Computed values

Q: What does PET-OMat-S (machine-learned potential) give for vacancy-ordered double perovskite cesium zirconium bromide (Fm-3m)?
A: The minimum optical phonon frequency ω_min at the Γ point (imaginary modes negative) is 17.92 cm-1.

Task: estimate the rigid-ion Morse (force field) result for ordered Sn₀.₅Ge₀.₅O₂ (Pmmm) (+4.5% uniaxial strain along [100], other dimensions held).
Answer: minimum optical phonon frequency ω_min at the Γ point (imaginary modes negative) -79.07 cm-1

Q: What does LAK give for Ir₄NiSi₂ (R-3m) (+4.5% biaxial strain in the (0001) plane)?
A: The N(E) within ~0.2 eV of EF is 0.615 states/eV per atom.

Q: What does r²SCAN+D3(BJ) give for alpha-quartz GeO2 (P3121) (+3% biaxial strain in the (0001) plane)?
A: The energy difference ΔE with respect to the unstrained lattice is 5.442 meV per atom and the half-trace of the in-plane stress tensor (compression negative) is 2.090 GPa.

Task: estimate the HSE06 hybrid DFT result for Hf2CO (P4/mmm).
Answer: N(E) within ~0.2 eV of EF 0.291 states/eV per atom, Fermi-surface average of vF 9.110 10⁵ m/s, shear modulus (VRH average) 152.0 GPa, aggregate Young's modulus Y (VRH) 379.1 GPa, elastic stiffness coefficient c11 429.2 GPa and elastic stiffness coefficient c12 216.5 GPa

Q: What does r2SCAN meta-GGA give for Rb₂GeF₄Br₂ (I4/mmm) (+2.25% biaxial strain in the (100) plane)?
A: The c-axis lattice parameter is 9.147 Å, the ρ is 3.423 g cm⁻³, the average nearest-neighbour interatomic distance is 2.194 Å, the shortest Rb nearest-neighbour distance is 2.873 Å, the first-shell Rb bond distance (max.) is 2.900 Å and the ε⊥ (normal to the (100) plane) is -1.118 %.

Task: estimate the r2SCAN meta-GGA result for vanadium (Fddd).
Answer: N(E) within ~0.2 eV of EF 1.226 states/eV per atom and Fermi-surface average of vF 4.056 10⁵ m/s

Q: What does WC give for K₃BP₂ (C2/c)?
A: The formation enthalpy is -0.38 eV per atom.

Task: estimate the HSE06 hybrid DFT result for ZnHfN₂ (I4₁/amd).
Answer: V/N 11.3 Å^3/atom

Task: estimate the DFT (PBEsol) result for In₂B₃P₄As (R3m).
Answer: formation enthalpy 0.11 eV per atom

Task: estimate the BLYP result for La₂NiZn (Fm-3m) (on the lattice of Y2NiZn).
Answer: total magnetic moment per atom 0.00 Bohr magnetons per atom

Task: estimate the r2SCAN meta-GGA result for Sc2CS (I-42d).
Answer: CBM effective mass 0.58 m_0

Q: What does r²SCAN+SOC give for LaRu₂SiAs (I4mm) (at 4 GPa)?
A: The N(E) within ~0.2 eV of EF is 0.415 states/eV per atom.

Q: What does HSE06 hybrid DFT give for Hg₃Mg₃ZnSe₇ (R3)?
A: The formation enthalpy is -0.86 eV per atom.

Q: What does r2SCAN meta-GGA give for TlPS₂TeSe (P1) (remark: doubtful)?
A: The static relative permittivity is 14.3.

Task: estimate the r²SCANh result for GaAlAsSb (Pmm2).
Answer: calculated energy band gap 0.88 eV

Q: What does DFT (PBEsol) give for CaZnOTe (P6₃mc)?
A: The polarization-averaged long-wavelength refractive index is 2.573.

Q: What does HSE06 hybrid DFT give for HfZrIn (P4/nmm) (-3.6% biaxial strain in the (110) plane)?
A: The calculated energy band gap is 0.00 eV.

Task: estimate the r2SCAN meta-GGA result for Mn2CoZn (P4mm) (+0.75% biaxial strain in the (100) plane).
Answer: minimum optical phonon frequency ω_min at the Γ point (imaginary modes negative) 161.7 cm-1

Q: What does SCAN+rVV10 give for LuOsH₆ (R-3m)?
A: The formation enthalpy is -0.17 eV per atom.

Experimentally, unstrained WP2 (C2/m) has a volume of 14.60 Å³/atom (diffraction).
Q: What does r2SCAN meta-GGA give for WP2 (C2/m) (+1.5% uniaxial strain along [100])?
A: The V/N is 14.8 Å^3/atom.

Task: estimate the DFT (PBEsol) result for Ca2Pt3Sb (R-3m).
Answer: bulk modulus B 125 GPa

Q: What does r2SCAN meta-GGA give for Ga₂BP₃ (P3m1) (+1.2% uniaxial strain along [0001])?
A: The energy difference ΔE with respect to the unstrained lattice is 1.822 meV per atom and the uniaxial normal stress (compression negative) is 2.748 GPa.

Task: estimate the DFT (PBEsol) result for ScNi4In (Cmmm).
Answer: formation enthalpy -0.27 eV per atom